Computed values

Within PBE, CdPbBi2 (P-4m2) (at 2 GPa) is found to have a lattice parameter a of 4.837 Å, a unit-cell edge length c of 6.666 Å, a ρ of 7.852 g/cc, a mean NN distance of 2.902 Å and a mean distance between the bismuth site and the 4 closest atoms of 2.939 Å. Li2NbO6Ta (No. 146) (-1.5% biaxial strain in the (11-20) plane) was studied in HSE06@PBE, where its calculated band gap equals 5.49 eV. Mg4OsN4 (P-43m) was studied in PBE (remark: doubtful), where its net magnetic moment μ equals 0.20 Bohr magnetons per atom. Br6LiRb2Rh (No. 164) was studied in PBEsol, where its ρ equals 4.293 g/cc, its mean NN distance equals 2.713 Å, its lattice parameter a equals 7.284 Å, its unit-cell edge length c equals 6.398 Å and its mean distance between the bromine site and the 2 closest atoms equals 2.575 Å. Within PBE+D3(BJ), Sn2GeSiO8 (P2/m) is found to have a calculated smallest direct gap of 1.457 eV. Ge7Pb (No. 156) (at 2 GPa) was studied in PBEsol, where its relative change in volume ΔV/V_0 equals -3.159 %. Within PBE, SSeZn2 (No. 160) (at 3 GPa) is found to have a cell volume per atom of 20.9 Å³ per atom. O8TaTi2V (No. 25) was studied in PBE, where its electronic density of states near the Fermi level (within about 0.4 eV) equals 0.262 states/eV per atom, its spin polarization near E_F equals 48.25 % and its largest local spin magnetic moment μ_spin equals 1.508 μ_B. Within r²SCAN, HgPb2Sn2Te5 (No. 99) (-1% biaxial strain in the (001) plane) is found to have a unit-cell edge length c of 16.08 Å, a ρ of 7.938 g/cc, a mean NN distance of 3.084 Å, a shortest center-to-vertex distance in the Hg coordination polyhedron of 2.866 Å, a distance from Hg to its farthest first-shell neighbor of 3.156 Å and an ε_⊥ (normal to the (001) plane) of 0.141 %. Within PBE, Mg3Mn3In2 (C2) is found to have an E_f of 0.15 eV per atom. Within PET-OMAD-S (machine-learned potential), GeMg2N4Si (No. 4) is found to have a min. optical phonon freq. at Γ (imag. as negative) of 179.1 cm⁻¹. silver nitrite (No. 44) was studied in r²SCAN, where its cell volume per atom equals 13.3 Å³ per atom. Experiment gives it a volume of 14.10 Å³/atom (diffraction). germanium monosulfide (No. 160) (-1% biaxial strain in the (0001) plane) was studied in rev-vdW-DF2, where its calculated smallest direct gap equals 0.429 eV. When unstrained GeS (Pnma) is measured, the smallest direct gap is 1.59 eV (single crystal, 295 K, photoreflectance). Within EAM (force field), Co3Fe2Ni3 (No. 99) (+3% biaxial strain in the (001) plane, other dimensions held) is found to have a ΔE vs. the undeformed cell of 19.35 meV/atom and an average in-plane stress (tensile positive) of 8.448 GPa. Within LDA, AgLaI4 (Pmc21) is found to have an E_f of -1.34 eV per atom. GaSSeTl (No. 187) was studied in PET-OMat-S+D3(BJ) (machine-learned potential), where its cell volume per atom equals 25.9 Å³ per atom. Ti (P6/mmm) was studied in PBE, where its cell volume per atom equals 17.2 Å³ per atom. In experiments on Ti (P63/mmc), the volume is 17.66 Å³/atom (diffraction). Co3In2Te2 (No. 166) was studied in PET-OMat-S (machine-learned potential), where its E_f equals 0.03 eV per atom. CoNiSi6Ti (No. 156) (-2% uniaxial strain along [1-100]) was studied in SevenNet-0 (machine-learned potential), where its cell volume per atom equals 14.2 Å³ per atom. Ba3O9SnTi2 (No. 123) (+0.8% biaxial strain in the (100) plane) was studied in rigid-ion Morse (force field), where its cell volume per atom equals 13.3 Å³ per atom. Within GFN1-xTB (tight binding), GeSi3Sn4 (No. 160) (-1% biaxial strain in the (0001) plane) is found to have a cell volume per atom of 27.5 Å³ per atom. Within PBE, Al3B5C (No. 38) (+1.5% biaxial strain in the (001) plane) is found to have a calculated band gap of 0.00 eV. Within AM05, B2 AuZn is found to have an E_f of -0.22 eV per atom. As measured, it has a formation enthalpy of -46.1 kJ/mol (298 K). Within PET-OMat-S (machine-learned potential), FeNbO6Pb2 (No. 123) (remark: not the ground state) is found to have a cell volume per atom of 13.3 Å³ per atom.